Computed values

Calculations on the (10-10) surface of Hf3Zr3GaSb2 (P-62m) (19.5 Å film) with r²SCAN yield a D(E) averaged from about 0.2 eV below to about 0.2 eV above E<sub>F</sub> of 0.732 states/eV per atom.

With PET-OMat-S (machine-learned potential), we obtain for a neutral As-on-Al antisite (next to 1 As and 3 P) in In4Al4P3As5 (Cm) (32-atom cell, from the pure elements) an energy of formation of 2.17 eV.

With GGA-PBEsol, we obtain for N replacing B (N<sub>B</sub>) (next to 4 Ru) in Ca<sub>2</sub>Ru<sub>3</sub>CoB<sub>4</sub> (P-4m2, no. 115) (1/16 substitution) a D(E) averaged from about 0.4 eV below to about 0.4 eV above E<sub>F</sub> of 0.494 states/eV per atom.

Calculations on a neutral Si-on-Mn antisite (Si<sub>Mn</sub>) in LaYMn<sub>4</sub>Si<sub>4</sub> (P4/mmm, no. 123) (supercell of 30 atoms) with r²SCAN+rVV10 yield a D(E) averaged from about 0.4 eV below to about 0.4 eV above E<sub>F</sub> of 0.536 states/eV per atom, a spin polarization P close to the Fermi level of -23.46 %, a M<sub>tot</sub> per cell of 25.22 μB and a largest local magnetic moment (spin contribution) of 2.963 μB.

Calculations on LuCd8S9 (Cm) (close pair) with GGA-PBEsol (remark: doubtful) yield a pair interaction energy (negative = attractive) of 0.398 eV.

Calculations on ZrVCo (Imma, no. 74) with r²SCAN yield a D(E) averaged from about 0.4 eV below to about 0.4 eV above E<sub>F</sub> of 0.996 states/eV per atom.

Calculations on Ti<sub>2</sub>MoMn<sub>3</sub> (P4/mmm, no. 123) with r²SCAN yield a magnetization M of 0.13 μ_B/atom.

Calculations on Au replacing Ta (Au<sub>Ta</sub>) in M-type LuTaO<sub>4</sub> (C2/c, no. 15) (1/4 substitution) with HSE yield a calculated maximum gap around the Fermi energy of 3.124 eV and a calculated energy gap between occupied and unoccupied states of 3.124 eV.

Calculations on M'-YTaO<sub>4</sub> (P2/c, no. 13) with HSE yield a calculated maximum gap around the Fermi energy of 5.662 eV and a calculated energy gap between occupied and unoccupied states of 5.662 eV. In the lab, it shows a band gap of 5.1 eV (powder, absorption edge and luminescence excitation).

Calculations on Sc2Co4MgZn (Amm2) with MACE-MPA-0 (machine-learned potential) yield a shear modulus (VRH average) of 50.61 GPa, an E<sub>VRH</sub> of 133.1 GPa, a maximum phonon frequency at Γ (simulation cell) of 330.0 1/cm, an alloy formation enthalpy from the Cmcm parent compounds ScCo<sub>2</sub>Zn and ScCo<sub>2</sub>Mg of 11.39 meV/atom, a ν<sub>VRH</sub> of 0.315 and a speed of sound (longitudinal, polycrystalline) of 5.508 km/s.

With optB88-vdW, we obtain for the (100) ZnAl surface (P4/nmm, no. 129) (9.8 Å slab) a work function of 4.29 eV.

Calculations on In<sub>3</sub>Ga<sub>4</sub>P<sub>5</sub>As<sub>2</sub> (R3m, no. 160) with r²SCAN yield a unit cell dimension a of 4.030 angstrom and a c-axis length of 69.52 angstrom.

With HISS, we obtain for the (100) surface of SrLa2S2F4 (I4/mmm) (6.0 Å film) a calculated min. direct gap of 2.680 eV.

Calculations on Si replacing P (Si<sub>P</sub>) (site 1 of 3) in In<sub>3</sub>P<sub>2</sub>As (P1, no. 1) (1/12 substitution) with HSE (remark: doubtful) yield a substitution energy E<sub>sub</sub> of 2.11 eV.

With GGA-PBEsol, we obtain for the (010) NaSnF<sub>2</sub>Br surface (P2<sub>1</sub>/m, no. 11) (8.1 Å slab) a mean NN distance of 2.310 angstrom, a separation of the film's two opposite outermost atomic planes of 6.295 angstrom and a minimum distance between any two atoms of 2.101 angstrom.

Calculations on the (110) ScPd<sub>5</sub>Zn<sub>4</sub> surface (P4/mmm, no. 123) (6.7 Å slab) with r²SCAN yield a surface energy per unit area of 1.19 J m-2.

Calculations on the (110) Ti<sub>3</sub>Mo surface (Imma, no. 74) (6.8 Å slab) with GGA-PBEsol yield a surface energy per unit area of 2.10 J m-2.

With LDA, we obtain for CrB-type ScSi (Cmcm) a D(E) averaged from about 0.2 eV below to about 0.2 eV above E<sub>F</sub> of 0.540 states/eV per atom and an average electron speed at the Fermi level of 4.148 10⁵ m/s.

With r²SCAN, we obtain for Hf<sub>3</sub>Zr<sub>2</sub>CN<sub>4</sub> (I4mm, no. 107) a D(E) averaged from about 0.4 eV below to about 0.4 eV above E<sub>F</sub> of 0.262 states/eV per atom.

Calculations on Hg replacing Zn (Hg<sub>Zn</sub>) (next to 4 S) in CdZnSSe (P-4m2, no. 115) (1/8 substitution) with r²SCAN yield a unit cell dimension a of 4.090 angstrom, a c-axis length of 11.68 angstrom, a mean dopant–neighbour distance over the 4 closest atoms of 2.569 angstrom and an atomic volume change ΔΩ/Ω<sub>0</sub> of 1.773 %.

With GGA-PBEsol, we obtain for Sc2AsSe (R-3m) (remark: without LO-TO splitting) a highest optical phonon frequency at Γ of 263 1/cm.

Calculations on I substituting for Se in Hg4S2SeTe (Pmm2) (1 in 4) with HSE (remark: doubtful: it includes the strain energy of another functional's geometry) yield a substitution energy E<sub>sub</sub> of 0.40 eV.

With HSE, we obtain for the (10-10) FeCo<sub>3</sub>Pd<sub>2</sub> surface (P-3m1, no. 164) (6.8 Å slab) a magnetization M of 1.66 μ_B/atom.

With MS1, we obtain for neutral H at an interstitial site (H<sub>i</sub>) in NbCuSe<sub>2</sub> (P6<sub>3</sub>mc, no. 186) (32-atom supercell, elemental reference states) (remark: doubtful: it includes the strain energy of another functional's geometry) an energy of formation of 0.74 eV.

With GGA-PBEsol, we obtain for a neutral P-on-Ag antisite (P<sub>Ag</sub>) in a sheet of Ag<sub>2</sub>CdP<sub>2</sub>S<sub>6</sub> (supercell of 33 atoms) (remark: doubtful) a CBM depth below vacuum of 4.14 eV.

With rVV10, we obtain for As replacing Se (As<sub>Se</sub>) (site 5 of 6) in Ga<sub>7</sub>AlTe<sub>2</sub>Se<sub>6</sub> (P3m1, no. 156) (1/18 substitution) a calculated energy gap between occupied and unoccupied states of 0.000 eV.

With HSE, we obtain for the (110) Mg<sub>4</sub>AgGa<sub>5</sub> surface (P4/mmm, no. 123) (6.3 Å slab) a work function of 3.94 eV.

Calculations on the (100) VIr<sub>8</sub>Ni<sub>2</sub> surface (C2/m, no. 12) (19.5 Å slab) with r²SCAN yield a mean NN distance of 2.593 angstrom, a separation of the film's two opposite outermost atomic planes of 18.55 angstrom and a minimum distance between any two atoms of 2.504 angstrom.

Calculations on the (110) Y<sub>2</sub>CoZn surface (Fm-3m, no. 225) (12.0 Å slab) with LDA yield a work function of 3.50 eV.

With GGA-PBEsol, we obtain for a neutral Pd vacancy defect (Vac<sub>Pd</sub>) in MnPt<sub>4</sub>PdAs (P4/mmm, no. 123) (28-atom supercell, elemental reference states) an energy of formation of 1.68 eV.

With MS-B86bl, we obtain for neutral H at an interstitial site (H<sub>i</sub>) in TiSn<sub>2</sub>PtS<sub>8</sub> (P2/m, no. 10) (24-atom supercell, elemental reference states) (remark: doubtful: it includes the strain energy of another functional's geometry) an energy of formation of 0.36 eV.

Calculations on the (110) Ba<sub>4</sub>PtAg<sub>2</sub> surface (C2/m, no. 12) (4.5 Å slab) with GGA-PBEsol yield a D(E) averaged from about 0.2 eV below to about 0.2 eV above E<sub>F</sub> of 0.888 states/eV per atom.